Calculated properties

According to DFT (r2SCAN), intermetallic W6Mo (space group R-3) (under biaxial strain of +3% in the (0001) plane) has a volume of 17 Å³ per atom.

At the MACE-MPA-0 (machine-learned potential) level, β-zirconium monosilicide shows a volume of 18 Å³ per atom. When it is measured, the volume is 17.49 Å³/atom (diffraction).

At the r2SCAN+D3(BJ) level, AlNbSe2Te2 (space group P-6m2) shows a volume of 24 Å³ per atom.

At the DFT (PBE) level, the indium gallium nitride InGaN2 (space group P-4m2) shows a volume of 14 Å³ per atom.